Formula	Space group	Case	Theory	Remark	Electron affinity χ [eV]	experimental value
indium gallium aluminum phosphide (InGaAlP3)	P3m1, trigonal	(11-20) slab, t_film = 4.0 Å	HSE06@PBE	-	3.4	-
PbCl2-type thorium(IV) sulfide(001)	Pnma, orthorhombic	t_film = 12.8 Å	PBEsol	-	3.7	-
LaSi2TaO8(100)	I-4m2, tetragonal	t_film = 6.9 Å	r²SCAN	-	3.9	-
ordered InSe0.5S0.5	P-3m1, trigonal	ultrathin sheet, thickness 1 layer	r2SCAN+D4	doubtful	4.4	-
LaYO3	P-3m1	(11-20) surface, 5.6 Å film	LDA	doubtful: the cell's symmetry or starting geometry may have kept it from a lower structure	1.7	-
ordered Hf0.5Zr0.5S2	C2/m, monoclinic	ultrathin sheet, thickness of 3 layers	rev-vdW-DF2	-	5.5	-
Ga4AlAs5	I-4	(100) surface, 13.6 Å film	PBE	-	3.6	-
zinc-blende silicon carbide(110)	-	H-capped slab of thickness 9.2 Å	WC	-	3.1	-
anti-CdCl2-type cesium monoxide(11-20)	-	t_film = 10.3 Å	PBE	-	1.4	Cs2O (R-3m): electron affinity 0.6 eV (approximate)
Ga2CS	R3m	(11-20) surface, 8.8 Å film	PBE	-	4.3	-
wurtzite gallium antimonide(11-20)	-	t_film = 6.5 Å	PBEsol	-	4.5	GaSb (zinc blende, F-43m): electron affinity 4.06 eV
aluminum arsenide (AlAs)	-	film with its surfaces parallel to the (110) planes, t ≈ 12 Å, outermost As atoms replaced with Sb	PBE	-	4.2	-
SrCaH4	-	(010) film, about 14 Å thick (on the ordered crystal's own axes)	PBEsol	-	1.1	-
KAlTi2O6	Amm2	(110) surface, 6.4 Å film	r²SCAN	-	3.3	-
Al3SbAs2(11-20)	P3m1, trigonal	t_film = 8.3 Å	HSE06@PBE	-	3.9	-
zinc-blende CdS	F-43m	(110) surface, 12.4 Å film	PBE	-	4.5	CdS (P63mc): electron affinity 4.8 eV (single crystal, photoemission)
GaAlN2	-	(11-20) film, about 8 Å thick, with Sc for the outermost Ga	r²SCAN	-	1.8	-
InGaNAs	P3m1	(11-20) surface, 3.8 Å film	PBEsol	-	3.6	-
WMoS2Te2	Cm	sheet, 2 layers	HSE06@PBE	-	3.5	-
RbBSe3	P21/c	(010) surface, 18.4 Å film	MS2	-	1.9	-
Li2ClF(110)	P4/mmm, tetragonal	t_film = 9.5 Å	r2SCAN+D3(BJ)	doubtful: the cells may differ in a second way, such as a distortion that only some of them made, so their differences needn't come from the stated change	0.9	-
ordered Mg0.5Zn0.5O(11-20)	P3m1, trigonal	t_film = 6.5 Å	PBEsol	-	3.6	-
lithium metasilicate (Li2SiO3)	Cmc2_1, orthorhombic	(110) slab, t_film = 13.7 Å	r2SCAN+D4	-	2.0	-
SnZnAsP(010)	Cc, monoclinic	t_film = 4.1 Å	r2SCAN+rVV10	-	4.2	-